DFT (PBEsol) predicts that ZrHfCN in P4/mmm, #123 has a direction-averaged resistivity scaling figure of merit (ρ0λ) of 11.32 10⁻¹⁶ Ω m², a basal-plane ρλ of 11.73 10⁻¹⁶ Ω m², a product of resistivity and electron mean free path along the c direction of 10.57 10⁻¹⁶ Ω m², a Poisson's ratio (Hill) of 0.203, a longitudinal wave speed cL in a polycrystal of 7.137 km s⁻¹ and a transverse elastic wave velocity in the polycrystal of 4.358 km s⁻¹.
DFT (PBEsol) predicts that LaRuGa in P4/nmm, #129 (remark: without LO-TO splitting) has an ω_max(Γ) of 235 cm-1.
In the lab, Ca (Fm-3m) at ambient pressure shows a resistivity of 3.36 μΩ cm (polycrystal, 293 K, handbook value). DFT (PBEsol) predicts that fcc calcium (under 0.5 GPa pressure) has a room-temperature resistivity of 10.9 uOhm cm.
DFT-LDA gives InGa3P4 in P-4m2 a hole effective mass mh* harmonically averaged over directions of 0.181 mₑ.
In the lab, CoAl (Pm-3m) at ambient pressure shows a Debye temperature of 630 K (calorimetric, adiabatic low-temperature calorimetry). DFT (PBEsol) predicts that B2 CoAl in Pm-3m (at 9 GPa) has an elastic stiffness constant C44 of 175.3 GPa, a Poisson's ratio (Hill) of 0.255, a longitudinal wave speed cL in a polycrystal of 7.905 km s⁻¹, a transverse elastic wave velocity in the polycrystal of 4.535 km s⁻¹ and a θD^el of 679.1 K.
DFT (PBEsol) gives Ca4SeS3 in Pm-3m a mean atomic volume of 23.2 Å³/atom.
When Rb2Se (Fm-3m) is measured, the volume is 42.97 Å³/atom (diffraction). PBE+D2 gives antifluorite Rb2Se in Fm-3m a mean atomic volume of 42.4 Å³/atom.
PW91 gives YGaN2 in P-4m2 (+1.5% biaxial strain in the (110) plane, other dimensions held) a hole effective mass mh* harmonically averaged over directions of 1.553 mₑ, a strain energy per atom of 5.348 meV per atom and a half-trace of the in-plane stress tensor (compression negative) of 3.687 GPa.
PET-OMat-S (machine-learned potential) predicts that LiBSiO4 in I-4, #82 (remark: without LO-TO splitting) has an ω_max(Γ) of 971 cm-1.
DFT (PBE) gives L11 PtCu in R-3m (at 6 GPa) a calculated energy band gap of 0.00 eV.
PET-OMAD-S (machine-learned potential) gives InAlAsSb in P3m1, #156 a Hill-averaged shear modulus GH of 24.96 GPa, a modulus of elasticity (Hill average) of 64.49 GPa, an elastic stiffness constant C11 of 86.50 GPa, an elastic stiffness constant C12 of 38.15 GPa, an elastic stiffness constant C13 of 28.93 GPa and an elastic stiffness constant C33 of 99.87 GPa.
In experiments on unstrained NaNCO (F5_1 type, R3m), the density is 1.937 g/cm³. In experiments on unstrained NaNCO (R3m), a = 3.576, c = 15.1 Å. r2SCAN meta-GGA gives NaNCO in R3m, #160 (+0.5% biaxial strain parallel to (0001)) a cell length a of 3.579 Å, a length of lattice vector c of 15.04 Å, a crystallographic density Dx of 1.942 g cm⁻³, a mean nearest-neighbour distance of 1.505 Å, a shortest N–X distance (X in the first shell) of 1.186 Å and a longest center-to-vertex distance in the N coordination polyhedron of 1.186 Å.